{"formula": "CdI2-type TiCl2", "sg": "P-3m1", "experimental value": "formation enthalpy -513.8 kJ/mol (298 K)", "xc": "revPBE", "enthalpy of formation [eV/atom]": -1.39}
{"formula": "beta-AgI", "experimental value": "shear modulus 4.39 GPa (wurtzite, 298 K, Hill average of measured single-crystal constants, ultrasonic pulse), Young's modulus 12 GPa (β), Poisson's ratio 0.413 (wurtzite, 298 K, Hill average of measured single-crystal constants, ultrasonic pulse), C11 29.3 GPa (295 K), C12 21.3 GPa (295 K), C13 19.6 GPa (wurtzite, 298 K)", "xc": "DFT-PBEsol", "G_iso [GPa]": 6.48, "polycrystalline Young's modulus E [GPa]": 18.3, "aggregate Poisson's ratio": 0.410, "elastic stiffness constant C11 [GPa]": 43.0, "elastic stiffness constant C12 [GPa]": 30.6, "elastic stiffness constant C13 [GPa]": 27.6}
{"formula": "RbFeMo2O8", "sg": "P-3m1", "experimental value": "RbFeMo2O8 (P-3): ordered moment 3.9 μB (for Fe, 2 K, neutron diffraction)", "xc": "rVV10", "spin contribution to the Fe magnetic moment [μB]": 3.76}
{"formula": "Fe4O5", "sg": "Cmcm", "experimental value": "volume 9.94 Å³/atom (diffraction)", "xc": "r²SCANh", "average volume per atom [Å³/atom]": 9.8}
{"formula": "tetragonal GaAgS2", "case": "r²SCAN-relaxed geometry", "experimental value": "electronic permittivity 5.7 (chalcopyrite)", "xc": "r²SCAN with independent particles and HSE06's gap", "ε∞": 5.89}
{"formula": "zircon-type ScPO4", "sg": "I41/amd", "xc": "optB88-vdW", "remark": "without LO-TO splitting", "ω_max(Γ) [cm⁻¹]": 1040}
{"formula": "body-centered cubic Ta", "experimental value": "volume 18.06 Å³/atom (diffraction)", "xc": "SCAN", "average volume per atom [Å³/atom]": 17.5}
{"formula": "Cd4P2I3", "sg": "Pbca", "experimental value": "volume 28.83 Å³/atom (diffraction)", "xc": "HSEsol", "average volume per atom [Å³/atom]": 28.3}
{"formula": "Li2In2GeSe6", "sg": "Cc", "experimental value": "band gap 2.3 eV", "xc": "B3LYP", "calculated Eg [eV]": 2.49}
{"formula": "Ga2BaSi2O8", "sg": "C2/c", "experimental value": "volume 14.66 Å³/atom (diffraction)", "xc": "DFT-PBE", "average volume per atom [Å³/atom]": 15.3}
{"formula": "orthorhombic SrPbO3", "sg": "Pnma", "experimental value": "formation enthalpy -949.4 kJ/mol, or -1.968 eV/atom (powder, 298.15 K, isoperibol solution calorimetry in 6M HCl)", "xc": "RPBE", "enthalpy of formation [eV/atom]": -1.55}
{"formula": "PbVO5SeF", "sg": "Pbca", "experimental value": "a = 8.147, b = 13.026, c = 9.812 Å (293 K, diffraction, on the paper's own axes)", "xc": "DFT-PBE", "lattice parameter along the a axis [angstrom]": 8.333, "unit-cell edge length b [angstrom]": 13.223, "c lattice constant [angstrom]": 10.030}
{"formula": "ReK2H9", "sg": "P-62m", "xc": "DFT-PBE", "enthalpy of formation [eV/atom]": -0.27}
{"formula": "ErSi", "sg": "Cmcm", "xc": "SCAN", "enthalpy of formation [eV/atom]": -0.85}
{"formula": "RuO2", "sg": "P42/mnm", "experimental value": "formation enthalpy -72.8 kcal/mol, or -1.05 eV/atom (298 K)", "xc": "r²SCAN+D3", "enthalpy of formation [eV/atom]": -1.20}
{"formula": "SnNb2C MAX phase", "sg": "P63/mmc", "xc": "B3LYP", "elastic stiffness constant C33 [GPa]": 250, "elastic stiffness constant C44 [GPa]": 106, "elastic stiffness constant C66 [GPa]": 77.9}